Computed values

smithsonite (zinc carbonate) by PBEsol → cell parameter a 4.665 angstrom, lattice constant c 14.88 angstrom, density 4.454 g/cc, mean distance to the closest neighbouring atom 1.456 angstrom; vs experiment: a = 4.653, c = 15.025 Å (calcite type (smithsonite), 299 K, X-ray diffraction), density 4.398 g/cm³ (rhombohedral)
L21 InAu₂Y by PBEsol → cell parameter a 6.882 angstrom, density 12.18 g/cc, mean distance to the closest neighbouring atom 2.980 angstrom; vs experiment: a = 6.893 Å
Co2ZrSi2 [I4/mmm], at 5 GPa by PBEsol → cell parameter a 3.674 angstrom, lattice constant c 9.512 angstrom, density 6.859 g/cc, mean distance to the closest neighbouring atom 2.333 angstrom, minimum first-shell distance around Co 2.205 angstrom, distance from cobalt to the furthest atom in its first coordination sphere 2.205 angstrom
hexagonal SiGe [P6̄m2] by r2SCAN → cell parameter a 3.906 angstrom, lattice constant c 6.451 angstrom, density 3.925 g/cc, mean distance to the closest neighbouring atom 2.380 angstrom, minimum first-shell distance around Si 2.364 angstrom, distance from silicon to the furthest atom in its first coordination sphere 2.396 angstrom
rhombohedral germanium carbide [R3̄m], [0001] axis strained uniaxially by +1.2% by PBEsol → cell parameter a 3.217 angstrom, lattice constant c 16.56 angstrom, density 5.682 g/cc, mean distance to the closest neighbouring atom 1.782 angstrom, minimum first-shell distance around Ge 1.997 angstrom, distance from germanium to the furthest atom in its first coordination sphere 1.997 angstrom
cubic AlPdLi₂ [F4̄3m] by PBEsol → cell parameter a 6.034 angstrom, density 4.453 g/cc, mean distance to the closest neighbouring atom 2.613 angstrom; vs experiment: a = 6.033 Å (diffraction)
damiaoite (In₂Pt) by PBEsol → cell parameter a 6.374 angstrom, density 10.89 g/cc, mean distance to the closest neighbouring atom 2.760 angstrom; vs experiment: a = 6.35 Å (C1 (fluorite or antifluorite type)), density 10.94 g/cm³ (damiaoite, given as specific gravity)
cubic cadmium selenide [F4̄3m] by PBEsol → cell parameter a 6.090 angstrom, density 5.627 g/cc, mean distance to the closest neighbouring atom 2.637 angstrom, mean separation ⟨d⟩ between selenium and its 4 closest neighbors 2.637 angstrom; vs experiment: a = 6.05 Å (β (cubic)), density 5.66 g/cm³ (zinc blende)
CaWO4 [I41/a] by PBEsol → cell parameter a 5.234 angstrom, lattice constant c 11.25 angstrom, density 6.205 g/cc, mean distance to the closest neighbouring atom 1.904 angstrom; vs experiment: a = 5.244, c = 11.375 Å (scheelite, 303 K, X-ray powder diffraction), density 6.1 g/cm³ (scheelite, synthetic)
B1 lead sulfide by PBEsol → cell parameter a 5.903 angstrom, density 7.727 g/cc, mean distance to the closest neighbouring atom 2.951 angstrom, mean separation ⟨d⟩ between lead and its 6 closest neighbors 2.951 angstrom; vs experiment: a = 5.91 Å (rock-salt, 298 K), density 7.5 g/cm³ (cubic)
WC-type niobium nitride [P6̄m2], at a pressure of 1.5 GPa by PBEsol → cell parameter a 2.930 angstrom, lattice constant c 2.853 angstrom, density 8.368 g/cc, mean distance to the closest neighbouring atom 2.213 angstrom, minimum first-shell distance around Nb 2.213 angstrom, distance from niobium to the furthest atom in its first coordination sphere 2.213 angstrom; vs experiment: NbN (WC type, P-6m2) at ambient pressure: a = 2.95, c = 2.772 Å (N-deficient, NbN0.80-NbN0.90); NbN (hexagonal) at ambient pressure: density 8.43 g/cm³
D022-Ga₃Ti, under biaxial strain of +1% in the (001) plane by PBEsol → cell parameter a 3.783 angstrom, lattice constant c 8.632 angstrom, density 6.911 g/cc, mean distance to the closest neighbouring atom 2.675 angstrom, minimum first-shell distance around Ga 2.675 angstrom, distance from gallium to the furthest atom in its first coordination sphere 2.870 angstrom; vs experiment: unstrained Ga3Ti (I4/mmm): a = 3.795, c = 8.748 Å (diffraction)
tetragonal AlGaSb₂ [P4̄m2], under biaxial strain of +1.5% in the (001) plane by PBEsol → cell parameter a 4.411 angstrom, lattice constant c 6.043 angstrom, density 4.804 g/cc, mean distance to the closest neighbouring atom 2.671 angstrom, minimum first-shell distance around Ga 2.669 angstrom, distance from gallium to the furthest atom in its first coordination sphere 2.669 angstrom
tetragonal ZnCdSe₂ [P4̄m2], at a pressure of 4 GPa by PBEsol → cell parameter a 4.039 angstrom, lattice constant c 5.817 angstrom, density 5.876 g/cc, mean distance to the closest neighbouring atom 2.450 angstrom, minimum first-shell distance around Zn 2.409 angstrom, distance from zinc to the furthest atom in its first coordination sphere 2.409 angstrom
trigonal GaBP₂ [P3m1], at a pressure of 1.5 GPa by PBEsol → cell parameter a 3.471 angstrom, lattice constant c 5.886 angstrom, density 3.852 g/cc, mean distance to the closest neighbouring atom 2.066 angstrom, minimum first-shell distance around Ga 2.239 angstrom, distance from gallium to the furthest atom in its first coordination sphere 2.321 angstrom
trigonal AlGa₂N₃ [P3m1], under biaxial strain of +2% in the (0001) plane by PBEsol → cell parameter a 3.215 angstrom, lattice constant c 7.656 angstrom, density 5.051 g/cc, mean distance to the closest neighbouring atom 1.931 angstrom, minimum first-shell distance around Al 1.892 angstrom, distance from aluminum to the furthest atom in its first coordination sphere 1.942 angstrom